Calculated properties

compound & symmetry & system & method & remark & result & experiment \\
\hline
orthorhombic Li2AgAuPd2O4 & Pmm2 & (1,1) superlattice & DFT-PBE & - & atomic volume 13 Å³ per atom & - \\
tetragonal AlCdC2Ni6 & P4/mmm & (2,2) superlattice & MACE-MPA-0 (machine-learned potential) & - & formation energy from the elements -0.1 eV atom⁻¹ & - \\
VPO3 & - & nanosheet, bilayer, parallel stacking, O above subsurface O & PBE+D3(BJ) & doubtful: the cells may be in different spin or electronic states, so their differences needn't come from the stated change & a 5.001 angstrom; mean nearest-neighbor separation 1.691 angstrom; thickness between the outermost atoms 8.450 angstrom & - \\
tetragonal La2SbF2Cl & P4mm & - & revPBE+D3(BJ) & doubtful: it includes the strain energy of another functional's geometry & formation energy from the elements -2.7 eV atom⁻¹ & - \\
tetragonal MnFeCo2Pt2Ni2 & P4mm & (1,1) superlattice & PET-OMat-S (machine-learned potential) & - & Θ_D (elastic) 380.6 K & - \\
MoSTe & - & nanosheet & DFT-HSE06 & - & computed E_g 1.7 eV & - \\
anatase titanium(IV) oxide & I4_1/amd & - & RPBE & - & atomic volume 12 Å³ per atom & volume = 11.36 Å³/atom (diffraction) \\
FeCoPtNi & Pmmm & - & DFT-PBEsol & - & formation energy from the elements -0.1 eV atom⁻¹ & - \\
orthorhombic NbVW2Ge4Si4 & Pmma & (2,2) superlattice & DFT-PBE & - & DOS near E_F (about ±0.4 eV) 0.312 states/eV per atom & - \\
GaSe & - & sheet, two layers, parallel, Se over Ga & DFT-HSE06 & - & electron affinity χ 3.5 eV & - \\
orthorhombic InAlP2 & Pmc2_1 & - & DFT (LDA) & - & D_calc 3.791 g/cm3; mean nearest-neighbor separation 2.394 angstrom; a 3.970 angstrom; lattice parameter b 6.878 angstrom; c lattice constant 6.537 angstrom; avg. distance from In to its 4 NNs 2.517 angstrom & - \\
SnPbSSe & P3m1 & 2 + 2 superlattice & DFT-PBEsol & - & atomic volume 27 Å³ per atom & - \\
trigonal Cd4BiAsCl2 & P3m1 & (1,1) superlattice & PW91 & - & DOS near E_F (about ±0.4 eV) 0.186 states/eV per atom & - \\
tetragonal Cd2MgN2 & I4/mmm & - & DFT-PBEsol & - & DOS near E_F (about ±0.4 eV) 0.243 states/eV per atom & - \\
hexagonal Mg2AuAgZnCd & P-6m2 & (1,1) superlattice & DFT-PBE & - & D_calc 7.790 g/cm3; mean nearest-neighbor separation 2.768 angstrom; a 4.666 angstrom; c lattice constant 6.006 angstrom; avg. distance from Zn to its 11 NNs 2.951 angstrom; avg. distance from Cd to its 11 NNs 2.975 angstrom & - \\
tetragonal thorium nitride bromide (ThNBr) & P4/nmm & - & r2SCAN+SOC & - & electron band mass 0.80 mₑ & - \\
rhombohedral Cs2CdPbBr3Cl3 & R-3m & (2,2) superlattice & DFT-PBEsol & - & formation energy from the elements -1.5 eV atom⁻¹ & - \\
triclinic ZrSnS3Te & P1 & (1,1) superlattice & PET-OMAD-S (machine-learned potential) & - & Voigt–Reuss–Hill shear modulus 6.31 GPa; E_Hill 15.90 GPa; Γ-point frequency of the computational cell's topmost phonon branch 359.1 cm⁻¹; ν_H 0.261; speed of sound (longitudinal, polycrystalline) 2.209 km/s; speed of sound (shear waves, polycrystal) 1.257 km/s & - \\
tetragonal In3GaAl2Sb6 & P-4m2 & - & DFT-PBEsol & - & atomic volume 32 Å³ per atom & - \\
tungsten(IV) sulfide (WS2) & - & nanosheet, parallel bilayer, S-on-W stacking & SCAN & doubtful & electron affinity χ 4.0 eV & - \\
hexagonal TaNbCN & P-6m2 & (4,4) superlattice & DFT-PBEsol & - & computed E_g 0.0 eV & - \\
rock-salt titanium(III) nitride & Fm-3m & - & vdW-DF-C09 & - & DOS near E_F (about ±0.4 eV) 0.399 states/eV per atom & - \\
monoclinic Ge4S2TeSe & Pm & (2,2) superlattice & rVV10 & - & D_calc 4.633 g/cm3; mean nearest-neighbor separation 2.532 angstrom; a 4.574 angstrom; lattice parameter b 3.919 angstrom; c lattice constant 22.44 angstrom; β (conventional cell) 90.11 degrees & - \\
monoclinic Ti2Ta2Si3Ge & Pm & - & PET-MAD-S 1.6 (machine-learned potential) & - & formation energy from the elements -0.4 eV atom⁻¹ & - \\